{"formula": "rock-salt OSr", "sg": "Fm3̄m", "xc": "HSE03", "calculated VBM–CBM gap [eV]": 4.50, "expt.": "band gap = 5.7 eV"}
{"formula": "orthorhombic scandium titanium carbide (ScTi₃C₄)", "sg": "Cmmm", "case": "+3% equibiaxial strain in (010), other strain components zero", "xc": "TPSS", "calculated VBM–CBM gap [eV]": 0.00}
{"formula": "demicheleite-(Cl) (BiClS)", "case": "(001) biaxial strain, ε = +0.5%", "xc": "LDA", "calculated VBM–CBM gap [eV]": 1.55, "expt.": "unstrained BiClS (Pnma): band gap = 1.89 eV (experimental value quoted from Springer Materials)"}
{"formula": "BaFe2HfO6", "sg": "P4/mmm", "case": "on the lattice of BaAl2HfO6", "xc": "PBE", "calculated VBM–CBM gap [eV]": 0.00}
{"formula": "rhombohedral Ge₃N₈Si₃", "sg": "R3", "case": "(0001) biaxial strain, ε = -4.5%", "xc": "GLLB-SC", "calculated VBM–CBM gap [eV]": 5.14}
{"formula": "rutile-type O₂Zr", "xc": "HSE06", "calculated VBM–CBM gap [eV]": 5.29, "expt.": "O2Zr (P21/c): band gap = 5.5 eV"}
{"formula": "InGaMgO4", "sg": "R3m", "case": "+0.5% uniaxial strain along [0001]", "xc": "PBEsol", "calculated VBM–CBM gap [eV]": 2.05}
{"formula": "orthorhombic Al₂B₂N₃P", "sg": "Pmm2", "case": "under 2 GPa pressure", "xc": "GW (G0W0@PBE)", "calculated VBM–CBM gap [eV]": 2.10}
{"formula": "Ga4AlP5", "sg": "I-4m2", "xc": "PBE", "calculated VBM–CBM gap [eV]": 1.62}
{"formula": "rhombohedral CuOSSb", "sg": "R3m", "xc": "PBE+U+D3", "calculated VBM–CBM gap [eV]": 0.93}
{"formula": "CaH2O2", "case": "sheet", "xc": "PW91", "calculated VBM–CBM gap [eV]": 3.71}
{"formula": "Al4TeSeS2", "sg": "P3m1", "case": "P3m1 order with 25% unlike pairs", "xc": "HSE06@PBE", "calculated VBM–CBM gap [eV]": 0.99}
{"formula": "W3MoS2Se6", "sg": "P3m1", "case": "+1.2% uniaxial strain along [11-20]", "xc": "HSE06@PBE", "calculated VBM–CBM gap [eV]": 1.06}
{"formula": "W3Hf4MoSi8", "sg": "Pm", "case": "on the lattice of W3Ti4MoSi8", "xc": "PBEsol", "calculated VBM–CBM gap [eV]": 0.00}
{"formula": "orthorhombic lead zirconium oxide (PbZrO₃)", "sg": "Amm2", "xc": "vdW-DF-cx", "calculated VBM–CBM gap [eV]": 2.58}
{"formula": "orthorhombic tungsten molybdenum silicide (W₂MoSi₆)", "sg": "C222", "case": "(010) biaxial strain, ε = -3.6%", "xc": "HSEsol", "remark": "doubtful: the gap is so narrow that the bands may be crossed or inverted", "calculated VBM–CBM gap [eV]": 0.13}
{"formula": "zinc-blende AsGa", "case": "under uniaxial strain of -3% in the [001] direction", "xc": "GW (G0W0@LDA)", "remark": "doubtful: a single step from semilocal orbitals may not be sound here", "calculated VBM–CBM gap [eV]": 0.39, "expt.": "unstrained AsGa (cubic, F-43m): band gap = 1.4 eV (298 K)"}
{"formula": "pyrochlore Y2Ge2O7", "sg": "Fd-3m", "case": "+1.2% uniaxial strain along [111]", "xc": "LAK", "calculated VBM–CBM gap [eV]": 4.36}
{"formula": "cubic tungsten sulfide (WS₃)", "sg": "Pm3̄m", "case": "(001) biaxial strain, ε = +4.5%", "xc": "GFN1-xTB (tight binding)", "calculated VBM–CBM gap [eV]": 0.00}
{"formula": "hexagonal indium gallium sulfide (InGaS₂)", "sg": "P6̄m2", "xc": "HSE06", "calculated VBM–CBM gap [eV]": 1.95}
{"formula": "lead fluoride (PbF₄)", "case": "2D slab", "xc": "PBE0", "calculated VBM–CBM gap [eV]": 5.10}
{"formula": "CdSnO2", "sg": "P4/nmm", "xc": "rVV10", "calculated VBM–CBM gap [eV]": 1.04}
{"formula": "C11b Si₂W", "case": "under uniaxial strain of -1.2% in the [001] direction", "xc": "r²SCAN+SOC", "calculated VBM–CBM gap [eV]": 0.00, "expt.": "Si2W (hexagonal, P6222): band gap = 0.4 eV (film, resistivity vs temperature)"}
{"formula": "tetragonal barium calcium tungsten oxide (BaCaW₂O₈)", "sg": "I4̄", "xc": "HSE06@PBE", "calculated VBM–CBM gap [eV]": 6.12}